Simulation summary

| Formula | Symmetry | System | Method | Remark | Theoretical band gap E_g [eV] | expt. |
|---|---|---|---|---|---|---|
| Br1 O2 Pb1 Sb1 | I4mm | - | HSE12s | - | 2.27 | Br1 O2 Pb1 Sb1 (alloy, I4/mmm): band gap 2.67 eV (UV/Vis diffuse reflectance) |
| Hf2 Mo2 V1 | R-3m | +3.6% strain along the [11-20] axis, no transverse cell relaxation | r2SCAN+rVV10 | - | 0.00 | - |
| Ca2Cl3F | Pmn21 | - | r2SCAN | - | 5.32 | - |
| Ge3 Mo2 | I4/mmm | - | optPBE-vdW | - | 0.00 | - |
| Cd4 Mg2 S1 Se3 Te2 | Cm | using the Mg2Ge4Te2SSe3 cell parameters | r2SCAN | doubtful: so small a gap may close between the k-points | 0.10 | - |
| Ti2BTe | R-3m | on the lattice of Hf2BTe | HSE06 | - | 0.00 | - |
| HfNbW2C4 | Cmmm | on the lattice of HfNbTi2C4 | HSE06 | - | 0.00 | - |
| Zr3V3SiAs2 | P-62m | on the lattice of Zr3Ti3SiAs2 | MS-PBEl | - | 0.00 | - |
| Se4 Sn3 | Pbam | using the Pb3Se4 cell parameters | WC | - | 0.00 | - |
| MgAs2 | Pna21 | - | HISS+SOC | - | 2.00 | - |
| Al1 In2 Mg1 | I-4m2 | -1.5% (001) biaxial strain | HSE06 | - | 0.00 | - |
| MgGeAs2 | I-42d | - | LDA | - | 0.72 | - |
| In1 S3 Sn1 | P-31m | - | HSE06+D3(BJ) | - | 0.99 | - |
| K4 S1 Se1 | P4/mmm | - | PBEsol | - | 2.22 | - |
| Ge1 Li1 Zn1 | F-43m | - | HSE06 | - | 0.00 | - |
| Ag1 Au1 Cu1 | P3m1 | - | HSE06 | - | 0.00 | - |